Computed values

## Cs2CdCl2Br2 (space group I4/mmm)
r2SCAN0+SOC results
volume: 36 Å³ per atom

## SrPd2SiAs (space group I4mm)
HSE results
volume: 19 Å³ per atom

## ordered Zn0.25Cd0.75Te0.75S0.25 (space group Cm)
AM05 results
volume: 30 Å³ per atom

## K2BaTa2O7 (space group I4/mmm), at 4 GPa
r2SCAN+SOC results
volume: 14 Å³ per atom

## AuGaTe2 (space group P1)
PET-MAD-S 1.6 (machine-learned potential) results
volume: 30 Å³ per atom

## TiPt4Al3 (space group I4/mmm)
GGA-PBEsol results
volume: 15 Å³ per atom

## CdSnS2 (space group P4/mmm)
rev-vdW-DF2 results
volume: 23 Å³ per atom

## ordered Ga0.75Al0.25P0.5Sb0.5 (space group Cmm2)
B3LYP results
volume: 25 Å³ per atom

## Si2CGe (space group P-4m2)
r2SCAN+D3(BJ)-ATM results
volume: 15 Å³ per atom

## ordered AgGaS0.5Te1.5 (space group P3m1)
r2SCAN+D3(BJ) results
volume: 27 Å³ per atom

## Mg5ZnO6 (space group P-6m2), at 8 GPa
PET-OMat-S (machine-learned potential) results
volume: 11 Å³ per atom

## Zr4CO3 (space group P2/m)
GGA-PBEsol results
volume: 12 Å³ per atom

## Ba2OsBiO6 (space group R-3), -1.5% uniaxial strain along [1-100]
r²SCAN results
remark: not the ground state; doubtful: the cells may differ in a second way, such as a distortion that only some of them made, so their differences needn't come from the stated change
volume: 15 Å³ per atom

## Sn5C3Ge2 (space group I-4m2)
GGA-PBEsol results
volume: 20 Å³ per atom

## NaBeP (space group P6_3/mmc)
r²SCAN results
volume: 17 Å³ per atom

## SnHgS2 (space group C2)
r²SCAN results
remark: doubtful: it relaxed to a cell whose proportions differ from the given one's by over 8%
volume: 25 Å³ per atom

## SrPdTe (space group F-43m)
rVV10 results
volume: 28 Å³ per atom

## ordered BaS0.25Se0.75 (space group P4/mmm)
TM results
volume: 35 Å³ per atom

## SrAl2C2 (space group P-3m1), +2.4% biaxial strain in the (0001) plane
LDA results
volume: 14 Å³ per atom

## In3N2P (space group P3m1), +1% uniaxial strain along [11-20]
SevenNet-0 (machine-learned potential) results
volume: 19 Å³ per atom

## YIn3GaN5 (space group R3m)
r2SCAN+rVV10 results
volume: 15 Å³ per atom

## KIrS2 (space group R3m)
HSE results
volume: 20 Å³ per atom

## Ti (space group P6/mmm)
GFN1-xTB (tight binding) results
volume: 18 Å³ per atom
measured: Ti (P63/mmc): volume 17.66 Å³/atom (diffraction)

## ordered Mg0.75Zn0.25Se (space group I-42m)
r2SCAN+rVV10+SOC results
volume: 25 Å³ per atom